Q: What does HSE06 hybrid DFT give for B-site Si in B<sub>2</sub>PN (No. 115) (6.25% Si-doped)?
A: The computed widest gap near the Fermi level is 0.716 eV and the computed gap between filled and empty levels is 0.000 eV.

Task: estimate the PBE+D3(BJ) result for a 2D sheet of tetradymite-type Sb<sub>2</sub>SeTe<sub>2</sub> (No. 166) (2L).
Answer: electron affinity 4.34 eV

Task: estimate the r2SCAN+D3(BJ) result for the rutile-type SiO<sub>2</sub>(001) surface (slab thickness = 6.7 Å).
Answer: computed band gap 3.31 eV
In the lab, bulk SiO2 (P42/mnm) shows an optical gap of 8.75 eV (single crystal, 290 K, optical absorption threshold).

Task: estimate the r2SCAN meta-GGA result for S substituting for N (site 2 of 4) in MgZnSi2N4 (P21) (1 in 16).
Answer: computed widest gap near the Fermi level 3.380 eV and computed gap between filled and empty levels 0.000 eV

Task: estimate the Stillinger-Weber (force field) result for Cd<sub>4</sub>HgTe<sub>5</sub> (No. 44) (remark: without LO-TO splitting).
Answer: top optical phonon 202 cm-1

Task: estimate the vdW-DF-cx result for the LiLa<sub>2</sub>TaO<sub>6</sub>(010) surface (No. 14) (slab thickness = 8.6 Å).
Answer: ionization energy 5.40 eV

Q: What does DFT (PBEsol) give for CaMgS<sub>2</sub> (No. 166)?
A: The lattice constant a is 3.828 Å, the lattice constant c is 18.71 Å, the density is 2.695 g/cm³, the mean distance to the nearest neighbour is 2.670 Å and the shortest distance between two atoms is 2.633 Å.

Task: estimate the DFT (PBEsol) result for Ir-site Fe in IrO<sub>2</sub> (No. 205) (site fraction 1/8).
Answer: substitution energy -1.21 eV

Task: estimate the RPBE result for the (111) surface of Li2O (Fm-3m) (5.3 Å film).
Answer: surface energy 0.53 J/m2

Task: estimate the r2SCAN meta-GGA result for the (010) surface of CrTiZrN3 (Imm2) (6.6 Å film).
Answer: net moment 0.42 μB/atom

Task: estimate the PET-MAD-S 1.6 (machine-learned potential) result for Cd-site Al in Mg<sub>2</sub>CdPAs (No. 156) (site fraction 1/6).
Answer: substitution energy -0.58 eV

Q: What does optB86b-vdW give for a 2D sheet of WSSe (No. 160) (2L)?
A: The mean electron mass is 0.64 m_e.